First-principles data

Formula  Space group  System  Functional  Remark  Maximum zone-center phonon frequency (no LO-TO splitting) [cm-1]  measured
MgZn2O3  P-3m1  at 3 GPa  PBE+D4  without LO-TO splitting  567  -
zinc-blende CdSe  -  -  GGA-PBE  without LO-TO splitting  155  zone-centre TO phonon 169 cm⁻¹ (zincblende, 300 K)
orthorhombic WTiSi2  Pmm2  -  PET-MAD-S 1.6 (machine-learned potential)  without LO-TO splitting  421  -
tetragonal HfTiO4  I-4m2  -  LDA  without LO-TO splitting  704  -
orthorhombic WMo  Cmmm  ε_biax = +1% in the (100) plane  GGA-PBEsol  without LO-TO splitting  240  -
TaNb3Sb4  Pmm2  -  GGA-PBE  without LO-TO splitting  230  -
CdCaF4  Cmmm  -  PET-MAD-S 1.6 (machine-learned potential)  without LO-TO splitting  451  -
YN  Fm-3m  on the lattice of InN  r²SCAN  without LO-TO splitting  290  -
trigonal Sr2H3I  P-3m1  -2% uniaxial deformation along [1-100]  GGA-PBE  without LO-TO splitting  950  -
monoclinic In4ClSe2S  Cm  -  MACE-MPA-0 (machine-learned potential)  without LO-TO splitting  266  -
tetragonal ZrO2  P4_2/nmc  ε_biax = -1.2% in the (001) plane  GGA-PBE  without LO-TO splitting  646  unstrained ZrO2 (tetragonal, P42/nmc): highest zone-centre phonon 648 cm⁻¹ (powder, Raman spectroscopy)
omega-Ti  -  at 8 GPa  GFN1-xTB (tight binding)  without LO-TO splitting  306  -